Computed values

[LDA] NbWMo2 (Fm-3m): mean atomic volume = 15.6 Å^3/atom
[r²SCAN] tetragonal ZrTaC2 (P4/mmm, no. 123): mean atomic volume = 12.0 Å^3/atom
[GGA-PBEsol] PbSb2O6 (P-31m), +2% biaxial strain in the (0001) plane: mean atomic volume = 14.9 Å^3/atom [experimental value: unstrained PbSb2O6 (P-31m): volume = 14.54 Å³/atom (diffraction)]
[GFN1-xTB (tight binding)] 2H graphite (C), -1.2% isotropic strain within the (0001) plane: mean atomic volume = 8.4 Å^3/atom [experimental value: unstrained C (P63/mmc): volume = 8.82 Å³/atom (diffraction)]